Task: estimate the rev-vdW-DF2 result for Mn2CP2O2 (space group #12).
Answer: average volume per atom 12.6 Å3/atom

Task: estimate the CHGNet 0.3.0 (machine-learned potential) result for intermetallic Fe2Co3 (space group #156) (-1% uniaxial strain along [0001]).
Answer: average volume per atom 10.8 Å3/atom

Q: What does mBEEF give for ordered CBr0.5I0.5 (space group #15) (remark: doubtful: it includes the strain energy of another functional's geometry)?
A: The E_form is 0.20 eV atom⁻¹.

Task: estimate the DFT (LDA) result for intermetallic TiPtAg2 (space group #11).
Answer: calculated band-gap energy 0.00 eV

Q: What does rVV10 give for Ge10H16O5 (space group P1) (at 2 GPa)?
A: The calculated minimum vertical band gap is 2.838 eV.

Q: What does HISS+SOC give for lithium yttrium scandium telluride (Li4YSc3Te8) (space group #12)?
A: The electron effective mass m* is 0.40 m0.

Q: What does DFT-PBEsol give for cobalt germanide (Co5Ge3) (space group #65)?
A: The near-Fermi-level density of states (DOS, window half-width ≈ 0.2 eV) is 0.643 states/eV per atom, the spin polarisation of the electronic states near the Fermi level is -2.84 % and the largest single-site spin moment (m_max) is 0.416 μB.

Measurements on unstrained Sr3V2O8 (rhombohedral, R-3m) find an optical gap of 3.85 eV (fundamental absorption boundary, optical absorption).
Task: estimate the DFT-r2SCAN result for strontium vanadium oxide (Sr3V2O8) (space group #5) (+1.6% biaxial strain in the (001) plane, other dimensions held).
Answer: calculated band-gap energy 4.02 eV

Q: What does DFT-PBEsol give for a two-dimensional structure of lead iodide (PbI2) (+1% biaxial strain in its plane)?
A: The EA is 3.96 eV.

Q: What does PET-OMat-S (machine-learned potential) give for Ta2CoB2 (space group Immm) (remark: without LO-TO splitting)?
A: The ω_max(Γ) is 553 cm^-1.

Q: What does DFT-r2SCAN give for MnB2 (space group R-3m)?
A: The near-Fermi-level density of states (DOS, window half-width ≈ 0.2 eV) is 0.535 states/eV per atom.

Task: estimate the DFT-HSE06 result for Al4N2AsSb (space group P-4m2) (remark: doubtful: it includes the strain energy of another functional's geometry).
Answer: E_form -0.50 eV atom⁻¹

Task: estimate the DFT-r2SCAN result for CuAu-ordered Ga2PAs (space group P-4m2) (remark: without LO-TO splitting).
Answer: ω_max(Γ) 351 cm^-1

In experiments on Mo3S4 (R-3) at ambient pressure, the density is 5.2 g/cm³ (X-ray density from lattice parameters). In experiments on Mo3S4 (α, R-3) at ambient pressure, a = 9.2, c = 10.88 Å.
Task: estimate the DFT-r2SCAN result for Chevrel-phase Mo3S4 (at 9 GPa).
Answer: lattice parameter a 8.957 Å, c lattice constant 10.60 Å, ρ 5.630 g/cc, mean nearest-neighbor separation 2.370 Å, minimum first-shell distance around S 2.362 Å and largest S–ligand distance in the first coordination shell 2.453 Å

Task: estimate the DFT-PBEsol result for BaBi2Ga2O7 (space group R32).
Answer: E_form -1.82 eV atom⁻¹

In the lab, CO2 (Pa-3) at ambient pressure shows a volume of 14.82 Å³/atom (150 K, diffraction).
Task: estimate the rVV10 result for CO2 (space group P42/mnm) (at 2 GPa).
Answer: average volume per atom 12.3 Å3/atom

Q: What does DFT-r2SCAN give for rhodium silicide (RhSi2) (space group #225) (on the lattice of RhGe2)?
A: The compression modulus is 90 GPa.

Task: estimate the PBEsol+D3 result for rubidium lanthanum selenide (RbLaSe2) (space group #166) (on the lattice of RbLaS2).
Answer: calculated minimum vertical band gap 2.150 eV

Task: estimate the PET-OMAD-S (machine-learned potential) result for ZnZrPd2 (space group P63/mmc).
Answer: lowest zone-center optical phonon frequency (negative if imaginary) 69.46 cm^-1

Q: What does DFT-PBEsol give for silver cadmium aluminum selenide (AgCd2AlSe4) (space group #8) (-1.5% uniaxial strain along [100])?
A: The ΔE vs. the undeformed cell is 0.764 meV atom⁻¹ and the applied uniaxial stress (σ > 0 for tension) is -0.576 GPa.

Q: What does DFT-HSE06 give for Sn6H18F2N2Pd (space group #12) (at 1.5 GPa)?
A: The calculated band-gap energy is 3.07 eV.

Task: estimate the PET-OMat-S+D3(BJ) (machine-learned potential) result for MgIn2Se4 (space group I-4).
Answer: Hill-averaged shear modulus GH 15.20 GPa, Hill-averaged Young's modulus 39.15 GPa, C11 40.33 GPa, C12 24.37 GPa, C13 25.86 GPa and C33 44.71 GPa

Q: What does DFT-HSE06 give for ψ-Au3In2 (+1.6% biaxial strain in the (10-10) plane)?
A: The average volume per atom is 21.2 Å3/atom.

Task: estimate the OFR2 result for intermetallic NiCu2Al3 (space group #123) (on the lattice of AuCu2Al3).
Answer: near-Fermi-level density of states (DOS, window half-width ≈ 0.2 eV) 0.308 states/eV per atom

Q: What does DFT-PBEsol give for double perovskite Sr2AlTaO6 (space group Fm-3m) (+1.5% biaxial strain in the (110) plane)?
A: The average volume per atom is 12.0 Å3/atom.

Task: estimate the DD-RSH-CAM result for SrSc2S3O (space group #36) (+0.75% biaxial strain in the (001) plane).
Answer: calculated band-gap energy 2.42 eV

Q: What does DFT-r2SCAN give for B19 TiPd (space group Pmma) (-1.2% uniaxial strain along [100])?
A: The largest Ti–ligand distance in the first coordination shell is 3.012 Å and the average transverse strain is 0.460 %.

Task: estimate the DFT-PBEsol result for intermetallic Co2Pt3Ni3 (space group #6).
Answer: E_form -0.07 eV atom⁻¹

Task: estimate the DFT (LDA) result for intermetallic FeCo5Ga2 (space group #139).
Answer: near-Fermi-level density of states (DOS, window half-width ≈ 0.2 eV) 0.996 states/eV per atom, spin polarisation of the electronic states near the Fermi level -58.79 % and largest single-site spin moment (m_max) 2.626 μB

Q: What does HSEsol give for C8H7BrO2Ru (space group P-1) (at 4 GPa)?
A: The calculated band-gap energy is 3.59 eV.

Task: estimate the DFT-HSE06 result for CaBeZn2S4 (space group I-42m).
Answer: calculated minimum vertical band gap 3.496 eV and median of the optical transition energies 7.394 eV

Q: What does rev-vdW-DF2 give for indium zirconium fluoride (In2ZrF6) (space group #162) (at 3 GPa)?
A: The average volume per atom is 17.5 Å3/atom.